Calculated properties

KCuHfS$_3$ in Cmcm, No. 63 / r2SCAN / theoretical E$_{gap}$ 1.0 eV [expt.: optical gap = 1.7 eV (roughly, at an unstated temperature, by diffuse reflectance, on a powder)]
LaScNi$_2$Sn$_2$ in P-3m1, No. 164, (10-10) facet, slab thickness = 15.3 Å / r2SCAN+SOC / density of electronic states g(E) within roughly 0.2 eV on either side of the Fermi level 0.641 states/eV per atom